Calculated properties

According to DFT-r2SCAN, ScYO3 (scandium yttrium oxide) (space group #156) has a calculated direct gap E_g,dir of 4.506 eV.
At the DFT-HSE06 level, spinel ZnCr2S4 (space group Fd-3m) shows a largest atomic spin magnetic moment of 2.842 Bohr magnetons.
At the PBE+D3 level, AsHSe3 (space group #148) (lattice parameters set to HAsS3 values) shows a calculated band gap E_g of 0.00 eV.
At the DFT-PBEsol level, TaNb3P4 (tantalum niobium phosphide) (space group #44) shows a ΔE_f of -1.07 eV atom⁻¹.
According to DFT-PBEsol, INNa2 (space group #187) has a volume of 23.9 Å³ per atom.
At the DFT-r2SCAN level, LiWRu2 intermetallic (space group #225) shows a calculated band gap E_g of 0.00 eV.
At the DFT-PBEsol level, GeInSbSe4 (space group #119) (lattice parameters set to GeBiSbSe4 values) (remark: doubtful) shows a density of electronic states g(E) within roughly 0.2 eV on either side of the Fermi level of 0.158 states/eV per atom.
At the DFT-PBEsol level, AlLaO6PbTi (space group #131) (biaxially strained by -3% in the (001) plane, cell otherwise fixed) shows a calculated direct gap E_g,dir of 2.151 eV.
At the PET-OMAD-S (machine-learned potential) level, BaClH (space group #194) shows a lowest ω_opt(Γ) (< 0 if imaginary) of 64.42 cm⁻¹.
According to DFT-PBE, AgAu2 intermetallic (space group #71) ((001)-plane biaxial strain: -4.5%) has a density of electronic states g(E) within roughly 0.2 eV on either side of the Fermi level of 0.289 states/eV per atom.
According to DFT-PBEsol, an ultrathin sheet of SnZnTe2 (tin zinc telluride) (-1.5% in-plane biaxial strain) has a lowest ω_opt(Γ) (< 0 if imaginary) of 25.31 cm⁻¹.
At the DFT-PBE level, LiBaGaF6 (lithium barium gallium fluoride) (space group #149) shows a ρ_calc of 3.967 g/cm³ and a mean distance to the closest neighbouring atom of 2.026 Å.
As measured, unstrained InP (zinc blende, F-43m) has a highest zone-centre phonon of 302 cm⁻¹ (confocal micro-Raman). According to DFT-PBE, zinc-blende InP (space group #216) ((001)-plane biaxial strain: -1%) (remark: without LO-TO splitting) has a highest phonon wavenumber at q = 0 (without LO–TO splitting) of 288 cm⁻¹.
According to DFT-PBE, KNaPt4S3Se3 (space group #8) ((001)-plane biaxial strain: -0.8%) (remark: doubtful) has a hole conductivity effective mass (directional harmonic mean) of 1.356 m_e.
According to DFT-PBEsol, RuRh intermetallic (space group #166) has a Fermi-surface average of v_F of 6.087 10⁵ m/s.
At the DFT-PBEsol level, Sn3Te2 (tin telluride) (space group #11) shows a calculated band gap E_g of 0.00 eV.
At the PBE+D3(BJ) level, GeHfS3Se (space group #156) shows a ρ_calc of 5.565 g/cm³, a mean distance to the closest neighbouring atom of 2.507 Å, a lattice constant a of 3.538 Å, a c lattice constant of 11.74 Å and a ⟨d⟩ from the Hf site to its 6 NNs of 2.583 Å.
At the vdW-DF-cx level, ZrTaNb2N4 (zirconium tantalum niobium nitride) (space group #166) shows a density of electronic states g(E) within roughly 0.2 eV on either side of the Fermi level of 0.393 states/eV per atom.
At the DFT-PBE level, MnIn2O4 (manganese indium oxide) (space group #227) (biaxially strained by +1.5% in the (001) plane, cell otherwise fixed) shows a largest atomic spin magnetic moment of 4.036 Bohr magnetons, a strain energy of 5.305 meV atom⁻¹ and an average in-plane normal stress (+ tensile, − compressive) of 4.064 GPa.
According to PET-OMat-S (machine-learned potential), Sn2Al (space group I4/mmm) has a volume of 24.4 Å³ per atom.
At the DFT-PBEsol level, Ba2HfO4 (space group I4/mmm) shows a lowest ω_opt(Γ) (< 0 if imaginary) of 88.04 cm⁻¹.
At the DFT-r2SCAN level, GeSi2 (space group #156) shows a ρ_calc of 3.412 g/cm³, a mean distance to the closest neighbouring atom of 2.375 Å, a lattice constant a of 3.895 Å, a c lattice constant of 9.539 Å and a ⟨d⟩ from the Ge site to its 4 NNs of 2.393 Å.
At the PET-OMAD-S (machine-learned potential) level, ScGaO3 (space group R32) (at 8 GPa) shows a volume of 10.2 Å³ per atom.
At the EAM (force field) level, NiAgAl2 (space group R3m) (remark: doubtful: it relaxed to a cell whose proportions differ from the given one's by over 8%) shows a bulk elastic modulus of 107 GPa.
Experiment gives unstrained GaN (P63mc) a hole mass of 0.6 m_e (density-of-states). According to DFT-PBE, α-GaN ((0001)-plane biaxial strain: +1%) has a hole conductivity effective mass (directional harmonic mean) of 0.369 m_e, a strain energy of 2.764 meV atom⁻¹ and an average in-plane normal stress (+ tensile, − compressive) of 3.834 GPa.
According to DFT-r2SCAN, MoWO5 (molybdenum tungsten oxide) (space group #107) has a density of electronic states g(E) within roughly 0.2 eV on either side of the Fermi level of 0.389 states/eV per atom.
According to optB88-vdW, ScGaN2 (scandium gallium nitride) (space group #123) (+0.8% [110] uniaxial strain) has a strain energy of 0.540 meV atom⁻¹ and a uniaxial stress (+ tensile, − compressive) of 2.162 GPa.
According to r²SCAN+rVV10, Ta3Nb3Pb2 (space group R32) (remark: doubtful: it includes the strain energy of another functional's geometry) has a ΔE_f of 0.12 eV atom⁻¹.
At the PET-MAD-S 1.6+D3(BJ) (machine-learned potential) level, Ga2SeS (space group R3m) shows a volume of 22.8 Å³ per atom.
According to DFT-PBEsol, In3Ga2AlAs6 (indium gallium aluminum arsenide) (space group #115) (+2.4% [100] uniaxial strain) has a c lattice constant of 17.45 Å, a ρ_calc of 5.178 g/cm³, a mean distance to the closest neighbouring atom of 2.520 Å, a minimum distance from As to its nearest neighbors of 2.477 Å, a distance from As to its farthest first-shell neighbor of 2.631 Å and a mean lateral strain ε_lat of -0.612 %.
At the DFT-PBE level, GeN4Sn2 (space group #6) shows a calculated direct gap E_g,dir of 0.267 eV.
At the DFT-PBE level, MnCoPdNi intermetallic (space group #25) ((001)-plane biaxial strain: -2%) shows a density of electronic states g(E) within roughly 0.2 eV on either side of the Fermi level of 0.746 states/eV per atom, a Fermi-surface average of v_F of 2.930 10⁵ m/s, a DOS spin polarization near E_F of -54.94 %, a largest atomic spin magnetic moment of 3.344 Bohr magnetons, a strain energy of 10.76 meV atom⁻¹ and an average in-plane normal stress (+ tensile, − compressive) of -6.311 GPa.